Simulation summary

| formula | space group | theory | volume [Å³/atom] | observed |
|---|---|---|---|---|
| trigonal CsYPuI₆ | P312 | r²SCAN+rVV10 | 50 | - |
| tetragonal InGa₂Sn₂ | I4/mmm | DFT (r2SCAN) | 25 | - |
| BaCaPuO6 | P-31c | DFT (r2SCAN) | 18 | - |
| LiRh2Si | Fm-3m | DFT (r2SCAN) | 12 | - |
| monoclinic Nb₂RuPt₆ | C2/m | DFT (r2SCAN) | 15 | - |
| monoclinic FeNb₃Se₁₀ | Pm | r²SCAN+rVV10 | 22 | - |
| rhombohedral TlCd₂PaO₆ | R3 | DFT (r2SCAN) | 14 | - |
| rhombohedral PdPtTe₃ | R-3 | r²SCAN+rVV10 | 25 | - |
| trigonal TiV₂Se₄S₂ | P3m1 | r²SCAN+rVV10 | 21 | - |
| tetragonal Na₂InBS₄ | I-4 | DFT (r2SCAN) | 21 | - |
| hexagonal Hf₄GaC₂S | P-6m2 | DFT (r2SCAN) | 16 | - |
| hexagonal Na₆MoN₄ | P6₃mc | DFT (r2SCAN) | 15 | - |
| Li5CrO4 | P2/m | r²SCAN+U | 8 | - |
| tetragonal La₂RhPd₃Ge₄ | P-4m2 | DFT (r2SCAN) | 19 | - |
| orthorhombic Y₃P₂ | Pnma | DFT (r2SCAN) | 24 | - |
| monoclinic Ca₃Ce₂ThP₆ | C2/m | r²SCAN+rVV10 | 25 | - |
| orthorhombic RbLiPaSe₃ | Cmcm | r²SCAN+rVV10 | 29 | - |
| orthorhombic NaSiH₃ | Pnma | DFT (r2SCAN) | 13 | - |
| tetragonal NiPt₃Cu₂ | P4/mmm | DFT (r2SCAN) | 13 | - |
| orthorhombic CaPdAu₃ | Cmcm | DFT (r2SCAN) | 20 | - |
| tetragonal Y₂ScAlO | P4/mmm | DFT (r2SCAN) | 20 | - |
| WFeRuZn | F-43m | DFT (r2SCAN) | 14 | - |
| Mg2ZrCu9 | R-3m | DFT (r2SCAN) | 14 | - |
| triclinic BaAgCu₂Cl₆ | P-1 | r²SCAN+U+rVV10 | 26 | - |
| orthorhombic RbSF₅ | Pnma | DFT (r2SCAN) | 16 | volume 16.86 Å³/atom (diffraction) |
| rhombohedral Li₂TlScCl₆ | R-3 | r²SCAN+rVV10 | 26 | - |
| monoclinic Hf₂Nb₄Al₃C₃ | C2/c | DFT (r2SCAN) | 15 | - |
| Na3PaSn2S6 | C2/m | DFT (r2SCAN) | 24 | - |
| La3Ag3Al | C2/m | DFT (r2SCAN) | 27 | - |
| SrLa8Ir4 | C2/m | DFT (r2SCAN) | 36 | - |
| orthorhombic Ba₂Ag₅GaAl₄ | Amm2 | DFT (r2SCAN) | 22 | - |
| hexagonal Mo₂Ni₃Ge | P6₃/mmc | DFT (r2SCAN) | 12 | - |